DFT results

| compound | symmetry | case | lab value | method | remark | result |
|---|---|---|---|---|---|---|
| ordered K₀.₂₅Rb₀.₇₅ClF | Amm2, #38 | - | - | HSE03 | - | incompressibility 19 GPa |
| elpasolite LuLiCs₂Cl₆ | - | - | - | PBEsol | - | lowest optical-branch frequency at the BZ center (negative for an imaginary mode) 48.20 cm⁻¹ |
| MoZn₂O₅ | C2, #5 | under an applied pressure of 6 GPa | - | HSE06 | - | volume 11.7 Å³/atom |
| AlIn3P3Sb | Pm | -1.2% uniaxial strain along [100] | - | r²SCAN+SOC | - | calculated direct band gap 0.649 eV |
| GaS | R3m | -1.5% biaxial strain in the (0001) plane | GaS (3-layer polytype, R3m): band gap 2.53 eV (nanostructure, optical) | HSE06+D3(BJ) | - | calculated energy band gap 2.48 eV |
| IrZrSb | F4̄3m, #216 | - | a = 6.292 Å (polycrystal, 295 K, X-ray diffraction) | r2SCAN | - | lattice parameter along the a axis 6.330 Å; crystal density 10.61 g/cm³; avg. NN distance rNN 2.741 Å |
| Cu₃Sc | P6₃/mmc, #194 | - | - | AM05 | - | volume 13.9 Å³/atom |
| BiAuCs₂ | Cmcm, #63 | - | - | OFR2 | - | ΔHf -0.48 eV/atom |
| AlB2-type hafnium diboride | - | - | formation enthalpy -80 kcal/mol (298 K) | LDA | - | ΔHf -1.10 eV/atom |
| ordered Mg₀.₂Zn₀.₈Se₀.₂Te₀.₈ | Imm2, #44 | +1.2% uniaxial strain parallel to [001] | - | MACE-MPA-0 (machine-learned potential) | - | E_strain 0.416 meV/atom; stress along the uniaxial loading direction (positive for tension) 0.384 GPa |
| Mo₂Sc₄AsTe | Cmmm, #65 | - | - | PBEsol | without LO-TO splitting | highest Γ-point phonon frequency 272 cm⁻¹ |
| RbYSnBr6 | P312 | on the lattice of RbScSnBr6 | - | r²SCAN+SOC | - | calculated direct band gap 3.597 eV |
| ordered CaAuAs₀.₇₅P₀.₂₅ | Cm, #8 | - | - | r2SCAN | doubtful | G_Hill 34.91 GPa; Young's modulus (Voigt–Reuss–Hill average) 89.97 GPa; highest Γ-point phonon frequency of the simulation cell 286.7 cm⁻¹; energy of mixing ΔE_mix (reference states: CaAuAs and CaAuP, both in space group P63mc) 1.911 meV/atom; Poisson's ratio νH in the Hill approximation 0.288; aggregate compressional wave velocity VP 3.937 km/s |
| chalcopyrite zinc germanium arsenide | I4̄2d, #122 | -1% uniaxial strain parallel to [100] | unstrained ZnGeAs2 (I-42d): volume 22.40 Å³/atom (diffraction) | HSE06 | - | volume 22.7 Å³/atom |
| Ag2CuGaF6 | C2/m | - | - | TASK | - | calculated energy band gap 2.20 eV |
| strontium pyroantimonate weberite | - | (001) plane strained biaxially by -0.8% | - | PBEsol | - | lowest optical-branch frequency at the BZ center (negative for an imaginary mode) 55.79 cm⁻¹; average high-frequency dielectric constant 4.087; static refractive index n(0) averaged over directions 2.022 |